{"formula": "1T-PtS2", "sg": "P-3m1", "case": "V substituting for Pt, 25% V", "xc": "r2SCAN+D3(BJ)", "lattice parameter along the a axis [Å]": 3.519, "average distance from the dopant site to its 6 nearest neighbors [Å]": 2.395, "change in cell volume per atom [%]": -1.857}
{"formula": "RuLaBa2O6", "sg": "R-3", "case": "Ge on the Ru site, substituted fraction x = 1/4", "xc": "r²SCAN", "remark": "not the ground state", "lattice parameter along the a axis [Å]": 6.058, "unit cell dimension c [Å]": 14.68, "average distance from the dopant site to its 6 nearest neighbors [Å]": 1.933, "change in cell volume per atom [%]": -0.914}
{"formula": "Sb3AsSe6", "sg": "P21/m", "case": "Bi on the As site, substituted fraction x = 1/4", "xc": "r2SCAN+D3(BJ)", "lattice parameter along the a axis [Å]": 11.84, "unit cell dimension b [Å]": 3.947, "unit cell dimension c [Å]": 12.46, "average distance from the dopant site to its 3 nearest neighbors [Å]": 2.830, "change in cell volume per atom [%]": 0.581}
{"formula": "ordered Sn0.2Ge0.2Si0.6", "sg": "C2/m", "xc": "GGA-PBEsol", "lattice parameter along the a axis [Å]": 6.979, "unit cell dimension b [Å]": 4.030, "unit cell dimension c [Å]": 16.67}
{"formula": "CsAg3F6", "sg": "P1", "xc": "r²SCAN", "lattice parameter along the a axis [Å]": 6.076, "unit cell dimension b [Å]": 6.093, "unit cell dimension c [Å]": 6.162}
{"formula": "Al3Ga3As2Sb4", "sg": "P3m1", "case": "B on the Ga site (site 2 of 3), substituted fraction x = 1/12", "xc": "r²SCAN", "lattice parameter along the a axis [Å]": 4.211, "unit cell dimension c [Å]": 20.84, "average distance from the dopant site to its 4 nearest neighbors [Å]": 2.324, "change in cell volume per atom [%]": -1.897}
{"formula": "Na2HgF4", "sg": "C2/m", "xc": "HSE", "lattice parameter along the a axis [Å]": 12.24, "unit cell dimension b [Å]": 3.418, "unit cell dimension c [Å]": 5.712, "density [g/cm³]": 5.021, "mean nearest-neighbour (NN) spacing [Å]": 2.205, "cell angle beta (conventional cell) [°]": 116.8}
{"formula": "YbRu2Ge2", "sg": "I4/mmm", "xc": "r²SCAN", "lattice parameter along the a axis [Å]": 4.232, "unit cell dimension c [Å]": 9.885, "density [g/cm³]": 9.762, "mean nearest-neighbour (NN) spacing [Å]": 2.586, "minimum nearest-neighbour distance [Å]": 2.420, "experiment": "a = 4.21, c = 9.757 Å (tetragonal ThCr2Si2 type, 300 K, X-ray powder diffraction)"}
{"formula": "SnPtRuSc", "sg": "I-4m2", "xc": "r²SCAN", "lattice parameter along the a axis [Å]": 4.318, "unit cell dimension c [Å]": 7.191, "density [g/cm³]": 11.39, "mean nearest-neighbour (NN) spacing [Å]": 2.809, "minimum nearest-neighbour distance [Å]": 2.809}
{"formula": "Cu4CsS3", "sg": "P4/mmm", "xc": "r²SCAN", "lattice parameter along the a axis [Å]": 3.945, "unit cell dimension c [Å]": 9.698, "experiment": "a = 3.975, c = 9.689 Å"}
{"formula": "Pd5Nb", "sg": "C2/m", "xc": "r²SCAN", "lattice parameter along the a axis [Å]": 4.827, "unit cell dimension b [Å]": 8.362, "unit cell dimension c [Å]": 4.783, "cell angle beta (conventional cell) [°]": 109.4}
{"formula": "SrLaSi4", "sg": "I-4m2", "case": "Ba substituting for Sr, 1 in 9", "xc": "r²SCAN", "lattice parameter along the a axis [Å]": 4.457, "unit cell dimension c [Å]": 13.61, "average distance from the dopant site to its 12 nearest neighbors [Å]": 3.334, "change in cell volume per atom [%]": 0.649}